Calculated properties

When Pt2Se3Te in P3m1 (+2% uniaxial strain along [1-100]) is calculated with optPBE-vdW, the volume is 23.0 Å³/atom.
When ScAuAg in P4/mmm, no. 123 is calculated with PET-MAD-S 1.6 (machine-learned potential), the volume is 18.5 Å³/atom.
We ran DFT-LDA on PtAuSn4 in P4/mmm, no. 123 and found that its volume is 23.4 Å³/atom.
When chalcopyrite ZnSnP2 in I-42d is calculated with DFT-LDA, the volume is 21.8 Å³/atom.
We ran PBEsol+U on CdHgZn2S4 in R3m, no. 160 and found that its volume is 21.8 Å³/atom.
We ran r2SCAN meta-GGA on CsKBr2 in R-3m, no. 166 (external pressure of 3 GPa) and found that its volume is 36.1 Å³/atom.
Experimentally, unstrained La2O3 (Ia-3) has a volume of 18.62 Å³/atom (diffraction). We ran DFT-LDA on hexagonal La2O3 in P-3m1 (-0.75% uniaxial strain along [1-100]) and found that its volume is 15.5 Å³/atom.
When Hf2PSe2 in R-3m, no. 166 is calculated with BEEF-vdW, the volume is 23.2 Å³/atom.
When PtAuGa in P63/mmc, no. 194 is calculated with MACE-MPA-0 (machine-learned potential), the volume is 16.2 Å³/atom.
When Zr3Ti3CuSe2 in P-62m, no. 189 is calculated with rev-vdW-DF2, the volume is 17.4 Å³/atom.
We ran DFT (PBEsol) on Mo2WRu3Ni6 in C2/m (-3.6% biaxial strain in the (001) plane) and found that its volume is 11.7 Å³/atom.
As measured, unstrained SiO2 (C2/c) has a volume of 12.67 Å³/atom (298 K, diffraction). We ran BKS (force field) on moganite (silicon(IV) oxide) (under biaxial strain of +1% in the (010) plane) (remark: doubtful) and found that its volume is 12.3 Å³/atom.